CaAuBi (P63mc)
functional: GGA-PBEsol
volume per atom: 25 A^3/atom
observed: CaAuBi (F-43m): volume = 26.80 Å³/atom (diffraction)

La$_2$NbAsO$_8$ (I$\bar{4}$m2)
functional: GGA-PBEsol
ε(0): 12

MgTa$_2$Se$_6$ (Imm2)
functional: MACE-MPA-0 (machine-learned potential)
heat of formation: -0.6 eV per atom

CsRb$_3$Au$_2$HCl (Pm)
functional: MS2
calculated energy band gap: 2.5 eV

PbCd$_3$SeTe$_3$ (Pmm2)
functional: GGA-PBEsol
lowest optical-branch frequency at the BZ center (negative for an imaginary mode): 19.62 cm⁻¹
mean high-frequency relative permittivity: 8.567
direction-averaged n(0): 2.927

PbCdSn2Se4 (C2/m)
functional: r²SCAN
hole effective mass (harmonic mean over directions): 0.182 m_0

AuZn$_5$ (P$\bar{6}$2m), under biaxial strain of -1.5% in the (0001) plane
functional: BEEF-vdW
volume per atom: 16 A^3/atom

LiInTe$_2$ (P$\bar{3}$m1), at 6 GPa
functional: HSE
volume per atom: 24 A^3/atom

MoNiGe (Pnma)
functional: GGA-PBEsol
heat of formation: -0.3 eV per atom

Zn4Mg2Se4TeS (Cm)
functional: GGA-PBEsol
remark: without LO-TO splitting
highest-frequency Γ mode without LO–TO splitting: 328 cm⁻¹

Ga5P2As2Sb (R3m)
functional: HSE
calculated energy band gap: 0.5 eV

VCr$_2$ (Fd$\bar{3}$m)
functional: r²SCAN+rVV10
heat of formation: 0.2 eV per atom

Sr$_2$AgAuO$_4$ (C2/m)
functional: HSE
remark: without LO-TO splitting
highest-frequency Γ mode without LO–TO splitting: 567 cm⁻¹

Pd4S3O (I-42m)
functional: r²SCAN
polycrystalline longitudinal sound velocity: 4.805 km s⁻¹
transverse acoustic velocity v$_T$ in polycrystalline form: 1.870 km s⁻¹
Debye temperature derived from elastic moduli: 245.4 K

KNa$_4$CuO$_2$Se (P4/mmm), ε_[001] = -1.5%, uniaxial
functional: r²SCAN
ε(0): 7

ordered Ta$_{0.5}$Nb$_{0.5}$As$_{1.25}$P$_{0.75}$ (P1)
functional: GAM
formation energy referenced to the Cm phases of TaNbAs$_4$ and TaNbP$_4$: 37.86 meV/atom

La$_6$Cu$_3$Ni (Amm2), ε_[010] = +0.5%, uniaxial
functional: GGA-PBEsol
volume per atom: 25 A^3/atom

PtIr$_2$ (P$\bar{3}$m1)
functional: HISS+SOC
density of electronic states g(E) within roughly 0.2 eV on either side of the Fermi level: 0.744 states/eV per atom
average band velocity magnitude at E$_F$: 6.204 10⁵ m/s

KRbI2BrCl (P1)
functional: HISS
remark: doubtful
hole effective mass (harmonic mean over directions): 2.183 m_0

ordered Ta$_{0.75}$Nb$_{0.25}$As (C2)
functional: PET-OMAD-S (machine-learned potential)
compression modulus: 172 GPa

Ti$_2$CoIr$_2$CuGa$_2$ (P$\bar{4}$m2)
functional: GGA-PBEsol
lowest optical-branch frequency at the BZ center (negative for an imaginary mode): 79.35 cm⁻¹

MgZrCuAg (F-43m)
functional: SevenNet-0 (machine-learned potential)
volume per atom: 18 A^3/atom

La2Ag5PtAl4 (Cmmm)
functional: GGA-PBEsol
compression modulus: 98 GPa

ilmenite NiTiO3 (R-3), -1.5% uniaxial strain along [0001], other dimensions held
functional: r²SCAN
remark: not the ground state; without LO-TO splitting
highest-frequency Γ mode without LO–TO splitting: 703 cm⁻¹
observed: unstrained NiTiO3 (R-3): highest zone-centre phonon = 705 cm⁻¹ (powder, Raman spectroscopy)